LuNi [Pnma, orthorhombic] | optB88-vdW | volume 19 Å³ per atom
cubic CaTiO3 [Pm-3m] | DFT-LDA | volume 11 Å³ per atom [measured: CaTiO3 (Pnma): volume 11.18 Å³/atom (diffraction)]
YNiAl₂ [Cmcm, orthorhombic] | r²SCAN+D4 | volume 18 Å³ per atom
Rh [Fm-3m] | OFR2 | volume 14 Å³ per atom [measured: volume 13.75 Å³/atom (diffraction)]
CoTiO₃ (cobalt titanate) [R-3, rhombohedral] | optB86b-vdW | volume 10 Å³ per atom [measured: volume 10.27 Å³/atom (diffraction)]
SbSeI (antimony selenoiodide) [Pnma, orthorhombic] | HSEsol | volume 31 Å³ per atom [measured: volume 31.15 Å³/atom (diffraction)]
Bi2MnTe4 [R-3m] | BLYP (remark: it relaxed far from the starting structure) | volume 49 Å³ per atom [measured: volume 31.69 Å³/atom (diffraction)]
YbCd₆ [I23, cubic] | r²SCANh | volume 23 Å³ per atom [measured: volume 22.76 Å³/atom (diffraction)]
tetragonal spinel manganese(II,III) oxide | r²SCAN+U | volume 11 Å³ per atom [measured: volume 11.21 Å³/atom (diffraction)]
rutile ZnF2 [P42/mnm] | PBEsol, at 300 K with vibrations, on the crystal relaxed again in that | volume 12 Å³ per atom [measured: volume 11.56 Å³/atom (293 K, diffraction)]
Ti₃O₅(OH)₂ (hydrogen trititanate) [C2/m, monoclinic] | optB86b-vdW | volume 12 Å³ per atom [measured: volume 11.31 Å³/atom (300 K, diffraction)]
matlockite-type barium fluorochloride | vdW-DF3-opt2 | volume 23 Å³ per atom [measured: volume 23.25 Å³/atom (diffraction)]
LiYF4 [I41/a] | DFT (PBE) | volume 12 Å³ per atom [measured: volume 11.93 Å³/atom (diffraction)]
VCo₃ [P6₃/mmc, hexagonal] | OFR2 | volume 10 Å³ per atom [measured: VCo3 (P6/mmm): volume 11.21 Å³/atom (diffraction)]
covellite CuS [P63/mmc] | HSE06 hybrid DFT | volume 17 Å³ per atom [measured: volume 17.01 Å³/atom (diffraction)]
C11b tungsten disilicide | r²SCAN+rVV10 | volume 13 Å³ per atom [measured: volume 13.48 Å³/atom (diffraction)]